First-principles data

Al₄As₂SbP in R3m, #160, neutral As vacancy (site 1 of 2), 32 atoms per supercell by LDA → average outward displacement of the defect's nearest neighbors -0.268 Å, largest displacement of a host atom 0.424 Å
WTi in P2₁/m, #11, (100) surface plane, 10.9 Å slab by LDA → DOS within ~0.2 eV of E_F 1.294 states/eV per atom
VHf₂C₃ in C2/m, #12, (100) surface plane, 20.3 Å slab by PBE → DOS within ~0.2 eV of E_F 0.350 states/eV per atom
Sc₂Si₃N₄O₃ in P4̄2₁m, #113 by PBEsol → atomic volume 10.9 A^3/atom
NaH in Fm-3m, Al substituting for Na, 1 in 16 by SCAN (remark: doubtful: it includes the strain energy of another functional's geometry) → substitution energy 2.54 eV
TiAlAs in Fdd2, (010) surface, 8.9 Å film by r2SCAN+rVV10 (remark: doubtful: it includes the strain energy of another functional's geometry) → specific surface energy 1.84 J m-2
Ga₄Ni₃ in C2/m, #12, (110) surface plane, 10.9 Å slab by vdW-DF-C09 → calculated band gap E_g 0.00 eV
Cd₃MgO₄ in Amm2, #38, (010) surface plane, 8.7 Å slab by PBE (remark: doubtful: it includes the strain energy of another functional's geometry) → specific surface energy 1.83 J m-2
Mg₄AsBr₅ in P6̄2m, #189 by HSE06 → calculated band gap E_g 2.71 eV
K₃Cl₂Br in P6̄m2, #187, neutral Br interstitial, 24-atom cell, chemical potentials of the pure elements by MACE-MPA-0 (machine-learned potential) → defect formation energy 0.59 eV
TiZrSi₂, film with its surfaces parallel to the (010) planes, thickness ≈ 14 Å, indices referred to the ordered cell, Ta substituted for the outermost Zr by r2SCAN → DOS within ~0.2 eV of E_F 0.517 states/eV per atom
SiS2, Ga substituting for Si in a sheet, 1 in 8 by PBE → substitution energy 1.51 eV
NaKTe in Pnma, #62, (001) surface plane, 18.5 Å slab by r2SCAN → ionization potential 3.66 eV
GaAlO3 in Cc by PBE → calculated band gap E_g 3.37 eV; vs experiment: GaAlO3 (alloy, R-3c): band gap = 6.45 eV (film, XPS energy-loss onset)
Ga₂AlIn₂As₅ in P1, #1 by PBEsol → density 5.165 g/cm^3, mean nearest-neighbour (NN) spacing 2.490 Å, lattice parameter a 5.836 Å, unit cell dimension b 7.125 Å, cell parameter along the c axis 7.152 Å, mean separation ⟨d⟩ between gallium and its 4 closest neighbors 2.461 Å
SnSiO4 in Cmmm, (010) surface, 12.9 Å film by LAK → calculated band gap E_g 2.21 eV